{"formula": "ordered Mg0.5Zn0.5O", "sg": "P3m1", "case": "+1.5% axial strain in the [0001] direction", "xc": "rigid-ion Morse (force field)", "V/N [Å^3/atom]": 11.9}
{"formula": "Ta2VC3", "sg": "P-3m1", "case": "-0.8% axial strain in the [0001] direction", "xc": "MACE-MPA-0 (machine-learned potential)", "V/N [Å^3/atom]": 10.5}
{"formula": "MoS2", "sg": "P2_1/m", "xc": "LDA", "V/N [Å^3/atom]": 17.0, "observed": "MoS2 (R3m): volume 17.61 Å³/atom (diffraction)"}
{"formula": "B2 TiCu", "xc": "EAM (force field)", "V/N [Å^3/atom]": 14.7, "observed": "TiCu (P4/mmm): volume 14.08 Å³/atom (diffraction)"}